Computed values

ZnP2O6 (space group Cc), -1% uniaxial strain along [100] by DFT (PBEsol) -> a-axis length 7.603 Å, b-axis lattice constant 7.681 Å, c-axis lattice parameter 16.48 Å, mass density 3.084 g/cc, nearest-neighbor distance averaged over all atoms 1.562 Å, minimum first-shell distance around O 1.487 Å; vs measured: ZnP2O6 (Cc): a = 7.635, b = 7.608, c = 16.335 Å (single crystal, 293 K, single-crystal X-ray diffraction, on the paper's own axes); unstrained ZnP2O6 (amorphous): density = 2.88 g/cm³ (melt-quenched glass)
ordered In₀.₇₅Ga₀.₂₅P₀.₂₅Sb₀.₇₅ (space group Pmm2), +3.6% uniaxial strain along [001] by DFT (PBE) -> maximum first-shell bond length around indium 2.852 Å, average transverse strain -1.145 %
ordered In₁.₅Al₀.₅O₃ (space group R3) by LDA (VWN) -> effective mass of electrons 0.21 m₀
GeSi4C5 (space group I-4m2), on the lattice of SnSi4C5 by r2SCAN meta-GGA -> harmonic mean of the directional hole effective masses 0.431 m₀
Ba₂TiSnO₆ (space group Pmm2), at 12 GPa by DFT (PBE) -> a-axis length 4.021 Å, b-axis lattice constant 8.004 Å, c-axis lattice parameter 4.045 Å, mass density 6.853 g/cc, nearest-neighbor distance averaged over all atoms 2.123 Å, minimum first-shell distance around Sn 2.010 Å
Li₆PBi (space group P6̄m2), +0.75% biaxial strain in the (0001) plane by DFT (PBEsol) -> strain-induced change in total energy 0.588 meV per atom, average in-plane normal stress (+ tensile, − compressive) 0.696 GPa
Fe4SnGe7 (space group Amm2), -1% biaxial strain in the (100) plane by DFT (PBEsol) -> net magnetization 0.36 Bohr magnetons per atom
Mo4SeTe7 (space group Pm) by DFT-LDA -> DOS within ~0.4 eV of EF 0.367 states/eV per atom